First-principles data

| Formula | Symmetry | Theory | Result | lab value |
|---|---|---|---|---|
| orthorhombic Cu₃FeSe₂S₂ | Cmm2 | PBEsol | E_f -0.26 eV per atom | - |
| rhombohedral CdBe₃Se₂Te₂ | R3m | MACE-MPA-0 (machine-learned potential) | incompressibility 61 GPa | - |
| MnNi2As | P4/mmm | PBEsol | mean density of states in a window of roughly ±0.4 eV centred on EF 0.634 states/eV per atom; largest atomic spin magnetic moment 2.902 μ_B | - |
| monoclinic TiNi₃ | P2₁/m | MEAM (force field) | mean atomic volume 12.1 Å³/atom | TiNi3 (P63/mmc): volume = 11.67 Å³/atom (diffraction) |